Simulation summary

formula	symmetry	system	measured	functional	remark	bulk modulus [GPa]
rhombohedral Mg2TiGeO6	R3	-	-	SevenNet-l3i5+D3(BJ) (machine-learned potential)	-	175
rhombohedral LaAl3O6	R3	-	-	DFT (PBE)	-	180
orthorhombic Fe3IrNi2B6	Amm2	-	-	MACE-MPA-0 (machine-learned potential)	-	257
rock-salt cadmium monosulfide	-	-	CdS (wurtzite, P63mc): bulk modulus 62.7 GPa	DFT (PBE)	-	73
orthorhombic LiZnF3	Pnma	-	-	DFT (PBEsol)	-	81
monoclinic RuCoPt2Si8	P2/m	-	-	PET-OMat-S (machine-learned potential)	-	149
orthorhombic ordered Sn0.25Si0.75	Fmm2	-	-	DFT (PBEsol)	-	66
trigonal Co5PtNi4	P3m1	-	-	EAM (force field)	-	178
delta-yttrium(II) hydride	-	-	bulk modulus 86.4 GPa	optB88-vdW	-	92
tetragonal RuCoTiSi6	I4mm	-	-	PET-OMat-S (machine-learned potential)	-	144
rhombohedral Mg2TiSiO6	R3	-	-	SevenNet-0 (machine-learned potential)	-	168
B20 cobalt monogermanide	P2_13	-	-	DFT (PBEsol)	-	188
Sn3N2P2	P21/m	-	-	DFT (PBEsol)	-	56
trigonal HfSnPtSe6	P3m1	-	-	SevenNet-0+D3(BJ) (machine-learned potential)	-	34
rhombohedral ordered Mg0.4Zn0.6O	R3m	-	-	rigid-ion Morse (force field)	-	139
half-Heusler ScNiBi	-	-	-	PW91	-	91
cubic Laves phase yttrium dialuminide	-	-	bulk modulus 80 GPa	DFT-LDA	-	88
hexagonal ordered W0.8Mo0.2N	P-6m2	-	-	PET-OMAD-S (machine-learned potential)	-	353
orthorhombic HfSnSi2O8	Immm	-	-	MACE-MPA-0 (machine-learned potential)	-	226
marcasite-type RuP2	Pnnm	-	-	DFT (PBE)	-	189
rhombohedral InGa2Al2N5	R3m	-	-	MACE-MPA-0+D3(BJ) (machine-learned potential)	-	172
NiAgAl2	R-3m	-	-	EAM (force field)	doubtful: it relaxed to a cell whose proportions differ from the given one's by over 8%	104
cubic potassium fluoride (KF)	Fm-3m	-	bulk modulus 31.8 GPa (cubic, single crystal, 295 K, derived from single-crystal elastic constants)	DFT-LDA	-	45
tetragonal mercury thioindate (HgIn2S4)	P-42m	-	-	PET-OMAD-S+D3(BJ) (machine-learned potential)	-	38
γ-copper monobromide	F-43m	-	bulk modulus 36.6 GPa (powder, high-pressure neutron diffraction)	DFT (PBEsol)	doubtful	60
tetragonal SrZnSn2O6	P4/mmm	-	-	rigid-ion Morse (force field)	-	152
rhombohedral AuAg5Cl6	R3	-	-	GFN1-xTB (tight binding)	-	42
cubic RuNiSi	F-43m	-	-	r2SCAN meta-GGA	-	208
cubic VNiSi	F-43m	using the TaNiSi cell parameters	-	DFT (PBE)	-	103
orthorhombic Cd3SeTe2	Imm2	-	-	Stillinger-Weber (force field)	-	46
wurtzite gallium monophosphide	-	-	GaP (zincblende, F-43m): bulk modulus 88 GPa	DFT-LDA	-	92
trigonal GeSSe	P3m1	-	-	PBE+D3(BJ)	-	40